DFT results

[r2SCAN] PdS [P42/mmc, tetragonal]: volume = 18.9 Å3/atom [experiment: PdS (P42/m): volume = 17.08 Å³/atom (diffraction)]
[r2SCAN+D3(BJ)-ATM] Ca3PdZn8 [C2/m, monoclinic], (1 0 0) face, film 8.7 angstroms in thickness: mean density of states in a window of roughly ±0.2 eV centred on EF = 0.470 states/eV per atom
[PBEsol+D3(BJ)-ATM] Cu3Si [P63/mmc, hexagonal], (0001) face, film 8.1 angstroms in thickness: mean density of states in a window of roughly ±0.2 eV centred on EF = 0.285 states/eV per atom
[PBEsol+DMFT] TaWCr2 [Fm-3m, cubic], (1 1 0) face, film 8.6 angstroms in thickness: largest persistent d-electron local moment in the paramagnet = 0.561 μB, largest equal-time local magnetic moment of any d shell = 2.109 μB, effective mass enhancement = 1.319
[MACE-MPA-0 (machine-learned potential)] ZrAuCu [P-6m2, hexagonal], (11-20) face, film 13.4 angstroms in thickness: surface energy σ = 1.54 J/m2
[GAM] Y2SnTe4 [C2/m, monoclinic], (0 0 1) face, film 20.3 angstroms in thickness (remark: doubtful: it includes the strain energy of another functional's geometry): surface energy σ = 0.68 J/m2
[HSE12s] RuNiSi [Pnma, orthorhombic], (1 0 0) face, film 8.2 angstroms in thickness: calculated band-gap energy = 0.00 eV
[HSE06] Ca5MgSe6 [P-62m]: calculated band-gap energy = 3.20 eV
[r2SCAN] Be3CdZn3S7 [R3m, rhombohedral], neutral Li at an interstitial site (Li_i), 42-atom simulation cell (remark: doubtful): net spin magnetic moment per cell = 0.000 μB, maximum local spin moment = 0.000 μB
[PBEsol] BaMg8Al4 [I4/mmm], neutral Mg vacancy (10-fold site), 52-atom cell: mean density of states in a window of roughly ±0.4 eV centred on EF = 0.417 states/eV per atom
[PBEsol] Ca2In2Bi3, slab cut parallel to the (001) plane, film thickness ca. 10 Å, {0001} surface in the underlying hexagonal setting: lattice parameter along the a axis = 5.089 angstrom, lattice parameter b = 8.382 angstrom, ⟨dNN⟩ = 3.096 angstrom, out-of-plane distance between the outermost atoms = 8.166 angstrom
[PBEsol] MoPtNi2 [I-4m2, tetragonal]: Debye characteristic temperature from elastic data = 407.9 K